At the PBEsol level, Au3In3N2Sb2 (space group P4mm, #99) shows a density of 9.958 g/cm³, a mean distance to the nearest neighbour of 2.381 Å, a lattice constant a of 4.303 Å, a lattice constant c of 10.87 Å and a mean distance from the Sb site to its first shell of neighbours of 3.367 Å. At the r2SCAN level, PbSrHf2O6 (space group P-6m2) (remark: doubtful) shows a hole mass (harmonic mean over directions) of 1.659 m_e. According to rev-vdW-DF2, HfTaTe4 (space group P2/m, #10) has a density of states within about 0.2 eV of the Fermi level of 0.529 states/eV per atom. At the LDA level, Ti2Nb3N5 (space group P-6m2, #187) shows a lattice constant a of 2.897 Å, a lattice constant c of 13.82 Å, a density of 7.348 g/cm³ and a mean distance to the nearest neighbour of 2.161 Å. According to rev-vdW-DF2, Cd3SO6 (space group P21/m, #11) has a density of 5.851 g/cm³, a mean distance to the nearest neighbour of 1.875 Å, a lattice constant a of 6.421 Å, a lattice constant b of 5.866 Å, a lattice constant c of 7.169 Å and a β of the conventional cell of 102.0 °. At the PBE level, SrCa4Ni17As8 (space group Amm2, #38) shows a volume of 15.3 Å³ per atom. According to PW91, WMo2 (space group Fmmm, #69) has a density of states within about 0.2 eV of the Fermi level of 0.556 states/eV per atom and a mean Fermi velocity of 7.548 10⁵ m/s. According to GLLB-SC, scheelite-type NaO4I (space group I41/a) has a computed band gap of 4.56 eV. According to HSE06, ZrSi2C3 (space group P63mc, #186) has a computed smallest direct gap of 1.312 eV. According to r²SCAN+D3(BJ), BiScSb2Te6 (space group R3m, #160) has a density of 6.440 g/cm³, a mean distance to the nearest neighbour of 2.997 Å, a lattice constant a of 4.268 Å, a lattice constant c of 61.94 Å and a mean distance from the Sc site to its 6 nearest neighbours of 2.960 Å. At the PBE level, double perovskite LiLa2RuO6 ((100) biaxial strain, ε_∥ = +1.5%, ε_⊥ = 0) (remark: not the ground state) shows a largest spin moment on one atom of 1.918 μB, an energy relative to the unstrained cell of 3.393 meV/atom and a mean in-plane stress, positive in tension of 3.202 GPa. When unstrained LiLa2RuO6 (P21/c) is measured, the ordered moment is 2.2 μB (for Ru, give or take 0.2, by neutron diffraction). According to r2SCAN, HfTa2Nb2Ge5 (space group R3m, #160) has a volume of 18.3 Å³ per atom. According to vdW-DF-cx, TaVSe5 (space group I4mm) (at 1 GPa) has a density of states within about 0.2 eV of the Fermi level of 0.655 states/eV per atom. At the PBE level, δ′-dititanium nitride (remark: doubtful: it includes the strain energy of another functional's geometry) shows an energy of formation of -1.30 eV per atom. Experiment gives Ti2N (P42/mnm) a formation enthalpy of -397.4 kJ/mol, or -1.373 eV/atom (handbook value quoted as experimental). According to PBE, Zn3SSe2 (space group Cmc21, #36) (-4.5% equibiaxial strain in (100)) has a hole mass (harmonic mean over directions) of 0.324 m_e. According to RPBE, GaVC2 (space group P3m1, #156) (+1.5% axial strain in the [0001] direction) has a density of states within about 0.2 eV of the Fermi level of 0.279 states/eV per atom. According to PET-OMAD-S (machine-learned potential), Mo6TiPt (space group Pm-3, #200) has a volume of 15.4 Å³ per atom. At the r²SCAN+D3(BJ) level, Cd2ZnCl6 (space group P-3m1, #164) (+1.5% axial strain in the [11-20] direction) shows an energy relative to the unstrained cell of 0.540 meV/atom and a uniaxial stress, positive in tension of 0.605 GPa. According to PBEsol, Sc2InN3 (space group C2/m, #12) has a lattice constant a of 16.60 Å, a lattice constant b of 3.212 Å, a lattice constant c of 5.560 Å, a density of 5.851 g/cm³, a mean distance to the nearest neighbour of 2.234 Å and a β of the conventional cell of 109.1 °. At the PBEsol level, anatase TiO2 (space group I41/amd) (remark: without LO-TO splitting) shows a top optical phonon of 623 cm⁻¹. Experiment gives it a highest zone-centre phonon of 639 cm⁻¹ (anatase, powder, Raman). At the PBEsol level, InAl3C3 (space group P-6m2) (-1.5% uniaxial strain along [1-100]) shows a mean transverse strain of 0.508 %. According to PBE, GeHfO4 (space group P21) has a volume of 25.6 Å³ per atom. In experiments on GeHfO4 (I41/a), the volume is 10.34 Å³/atom (diffraction). At the PBEsol level, FePd (iron palladium) (space group P63/mmc, #194) (-2% equibiaxial strain in (0001)) shows a lattice constant a of 2.620 Å, a lattice constant c of 8.684 Å, a density of 10.44 g/cm³, a mean distance to the nearest neighbour of 2.620 Å, a shortest distance from Fe to its first shell of neighbours of 2.620 Å and a longest distance from Fe to its first shell of neighbours of 2.646 Å. According to LAK, Ni4MgGe (space group P-6m2) (remark: doubtful: it includes the strain energy of another functional's geometry) has an energy of formation of -0.02 eV per atom. At the Stillinger-Weber (force field) level, Cd2SSe (space group P3m1, #156) shows a volume of 26.2 Å³ per atom. According to SevenNet-l3i5 (machine-learned potential), HfSnGe2O8 (space group I-4, #82) has a lowest optical phonon at the zone centre (negative if imaginary) of 109.4 cm⁻¹. According to PBE, a two-dimensional (2D) nanosheet of MnI2 (manganese(II) iodide) (uniaxial ε = +2% along the shortest lattice translation) has a net moment of 0.00 μB per atom. According to PBEsol, Zr4GeO10 (space group Immm, #71) has an energy of formation of -2.96 eV per atom. According to SevenNet-0+D3(BJ) (machine-learned potential), Hf2ZrSnS8 (space group I-42m, #121) has an elastic constant C44 of 3.90 GPa and a Poisson's ratio (Hill average) of 0.449. According to PBEsol, Cu3SSe2 (space group Cmcm) (remark: doubtful: it includes the strain energy of another functional's geometry) has an energy of formation of -0.17 eV per atom. At the PBE level, V6AlSb (space group Pm-3, #200) (-1.5% equibiaxial strain in (111)) shows a lattice constant a of 4.868 Å, a density of 6.549 g/cm³, a mean distance to the nearest neighbour of 2.431 Å, a shortest distance from Al to its first shell of neighbours of 2.689 Å, a longest distance from Al to its first shell of neighbours of 2.711 Å and a strain normal to the (111) plane of 2.331 %. At the PBE level, a two-dimensional (2D) nanosheet of Sb3GaSe4Te2 (+6% in-plane biaxial strain) (remark: doubtful) shows an ionization potential of 5.04 eV.